Computed values

Formula; Symmetry; System; Functional; Remark; Result
Al3BN4; P1; no spin; DFT (r2SCAN); -; theoretical least direct gap 4.42 eV
Hf₅NiSn₃; P6₃/mcm; -; DFT (PBEsol); -; "density 12.16 g/cm³; energy above competing phases 23 meV/atom; states at Fermi level 0.84 per eV per atom"
orthorhombic Y2TiO5; Pnma; -; DFT (r2SCAN); -; energy of formation -3.7 eV/atom
Ge₂Te₂Se(010) slab; Cmc2₁; -; r2SCAN+rVV10; -; work function 4.7 eV
Li₃MnO₃; P4₂/mnm; -; DFT (r2SCAN); -; bulk modulus 87 GPa
LaNd₂Co(021) slab; Pnma; -; DFT (r2SCAN); -; work function 2.9 eV
SmPdSn; Pnma; -; DFT (r2SCAN); -; "shear modulus 40 GPa; Young's modulus 104 GPa"
KAlSe₂; I4/mcm; -; the study of doping limits (r2SCAN, against HSE06's band edges); -; "n-type doping limit below the conduction-band bottom 1.49 eV; p-type doping limit above the valence-band top -0.31 eV"
CoNi₇Si₈; P1̄; Beᵢ center; DFT (r2SCAN); -; "volume that one added Be atom takes up 7.3 Å³; change of the cell's net moment with one Be atom added 0.00 μB"
Aurivillius-phase Bi₂W₂O₉(310) slab; Pbcn; -; DFT (r2SCAN); -; ionization energy 7.3 eV
Ca₂In₂O₅; Ima2; -; DFT (r2SCAN); -; energy of formation -2.4 eV/atom
Ca16Ge15O48N; P-1; -; r2SCANh; -; "density 5.09 g/cm³; energy above competing phases 183 meV/atom"
Mn3Co4Ge; I4/mmm; (114) surface; DFT (r2SCAN); -; surface energy 2.2 J/m2
BaSrLa8Si6O26; P3; -; DFT (r2SCAN); -; "density 5.32 g/cm³; energy above competing phases 1 meV/atom; cohesive energy 6.82 eV/atom"
lanthanum arsenate(001) slab; P2₁/c; -; r2SCAN+rVV10; -; ionization energy 7.6 eV
Pt₇RuN₁₆; R3̄; -; hybrid DFT (HSE06); -; theoretical band gap 0.0 eV
magnesium aluminum oxide spinel; -; Vac_{O}⁰ center, O-rich; DFT (r2SCAN); -; defect formation energy 7.2 eV
Ba17CdCr12S36; P1; -; hybrid DFT (HSE06); the magnetic order is undecided; net moment 0.0 μB/atom
Sc₂GaTe; Cmcm; Vac_{Ga}⁰ center; DFT (r2SCAN); -; change of the net moment by a vacancy 2.02 μB
Ba8La15TiO32; C2/m; (110) surface; DFT (r2SCAN); may be polar; surface energy 0.7 J/m2
SrPd3B; Pm-3m; -; DFT (r2SCAN); -; volume 17 Å³/atom
zinc-blende ZnSe; F-43m; pH: 7; a Pourbaix diagram (r2SCAN, with tabulated energies of ions and oxides); -; "driving force to decompose in water at pH 7 and 1.23 V 2.57 eV per atom; share of its atoms other than O and H that dissolve or leave as gas at pH 7 and 1.23 V 100 %; volume of the solids with oxygen that it turns into at pH 7 and 1.23 V, over its own 0.0"
Pb₄Sn₁₁TaTe₁₆; Cm; -; hybrid DFT (HSE06); -; theoretical band gap 0.0 eV
ScZr₆N₈; Fm3̄m; -; DFT (r2SCAN); -; volume 12 Å³/atom